First-principles data

wurtzite InSb, +1% biaxial strain in the (11-20) plane by PBE → lowest zone-center optical phonon frequency (negative if imaginary) 30.74 cm-1
h-BN, +1% uniaxial strain along [11-20] by rev-vdW-DF2 → cell volume per atom 9.1 Å^3/atom [measured: unstrained BN (P63/mmc): volume 9.04 Å³/atom (diffraction)]
monoclinic CdMnPI in Cm, -2% biaxial strain in the (001) plane by PBEsol → density of states N(E) averaged over approximately E_F ± 0.4 eV 0.376 states/eV per atom, largest atomic spin magnetic moment 3.248 μB, half-trace of the in-plane stress tensor (compression negative) -1.185 GPa
trigonal ZrSiC2 in P3m1 by LDA → ΔE_f -0.04 eV/atom
chalcopyrite AgGaS2 by PBE0@PBE → computed lowest direct bandgap 2.656 eV [measured: band gap 2.62 eV (298 K)]
orthorhombic K2PbAs2 in Ibam by PBEsol (remark: doubtful: it includes the strain energy of another functional's geometry) → ΔE_f -0.22 eV/atom
SnGe3S2Se2 in Pm, -0.8% biaxial strain in the (001) plane by HSE06@PBE → computed E_g 1.10 eV
tetragonal PbTiO3 in P4mm by PET-OMat-S+D3(BJ) (machine-learned potential) (remark: doubtful: it relaxed to a cell whose proportions differ from the given one's by over 8%) → cell volume per atom 12.9 Å^3/atom [measured: volume 12.68 Å³/atom (298 K, diffraction)]
orthorhombic Sn3HfZr2O9 in Cmmm by PBE → average electron effective mass 0.27 m_e
Ni6BSi2 in P-62m, -0.8% biaxial strain in the (10-10) plane by PBEsol → cell volume per atom 9.9 Å^3/atom [measured: unstrained Ni6BSi2 (P-62m): volume 10.38 Å³/atom (diffraction)]
monoclinic LaYF6 in P2/m by PW91 → cell volume per atom 16.4 Å^3/atom
tetragonal Sr2ZrSnO6 in I4/m, -1.6% uniaxial strain along [001] by LDA → strain-induced change in total energy 3.268 meV/atom, longitudinal stress in uniaxial tension (+) or compression (−) -5.089 GPa
hexagonal ordered Hf0.25Ti0.75 in P-6m2 by r²SCAN → cell volume per atom 18.6 Å^3/atom
monoclinic TiVO4 in Pc, +0.5% uniaxial strain along [001] by PBE → cell volume per atom 10.4 Å^3/atom
orthorhombic Cd5S3SeTe in Imm2 by PBE → cell volume per atom 28.7 Å^3/atom
rhombohedral In2Ga3SbAs4 in R3m by PBEsol → density 5.474 g/cm3, nearest-neighbor distance averaged over all atoms 2.525 Å, cell parameter a 4.183 Å, c-axis length 51.66 Å, mean Sb-site bond distance (CN = 4) 2.702 Å
hexagonal Hf2N2S in P63/mmc by r²SCAN → ε_s 20.0
trigonal Zr2WMoS8 in P3m1, +0.75% uniaxial strain along [1-100] by PBE+D3(BJ) → cell parameter a 3.351 Å, c-axis length 24.11 Å, density 5.120 g/cm3, nearest-neighbor distance averaged over all atoms 2.484 Å, minimum distance from S to its nearest neighbors 2.442 Å, longest S bond length in the first coordination shell 2.530 Å
h-MgO, at 16 GPa by rigid-ion Morse (force field) → cell volume per atom 10.3 Å^3/atom [measured: MgO (Fm-3m) at ambient pressure: volume 9.35 Å³/atom (300 K, diffraction)]
hexagonal ordered W0.25Mo0.75N in P-6m2, -3% biaxial strain in the (0001) plane by MACE-MPA-0 (machine-learned potential) → strain-induced change in total energy 55.02 meV/atom, half-trace of the in-plane stress tensor (compression negative) -31.56 GPa
rhombohedral TiBiAl2O6 in R3 by PBEsol → largest atomic spin magnetic moment 0.810 μB
monoclinic ordered Mg0.125Zn0.875O in Cm, +3% uniaxial strain along [100], other dimensions held by PET-OMat-S+D3(BJ) (machine-learned potential) → strain-induced change in total energy 6.635 meV/atom, longitudinal stress in uniaxial tension (+) or compression (−) 5.742 GPa
monoclinic PbSr3F8 in C2/m by PBE+D3 → average electron effective mass 0.78 m_e
B1 PbSe by PBE0 → computed lowest direct bandgap 1.370 eV [measured: smallest direct gap 0.29 eV (rocksalt, 300 K, direct)]
In3O4 in Fd-3m by r²SCAN → density of states N(E) averaged over approximately E_F ± 0.4 eV 0.175 states/eV per atom
tetragonal Sr2RuTaO6 in P4/mmm, +2.25% uniaxial strain along [110] by PBEsol → average strain perpendicular to the loading direction -0.695 %
tetragonal Ba2HfO4 in I4/mmm by HSE06@PBE → computed E_g 4.98 eV
HgZnS2 in P3m1 by PBE → lowest zone-center optical phonon frequency (negative if imaginary) 69.40 cm-1
MoS2, sheet by MS2 → ionization potential (IP) 6.10 eV
Al4Te2SeS in P3m1 by PET-OMAD-S+D3(BJ) (machine-learned potential) → elastic stiffness c44 15.48 GPa, Poisson's ratio (Voigt–Reuss–Hill average) 0.234
hexagonal MnTe in P63/mmc, +3.6% biaxial strain in the (0001) plane by PBEsol (remark: doubtful) → density of states N(E) averaged over approximately E_F ± 0.2 eV 0.136 states/eV per atom, strain-induced change in total energy 13.28 meV/atom
rhombohedral ordered TaS0.5Se1.5 in R3m by TPSS (remark: doubtful: the average over energy may be far from the value at the Fermi level itself, and can even change the other way) → density of states N(E) averaged over approximately E_F ± 0.4 eV 0.617 states/eV per atom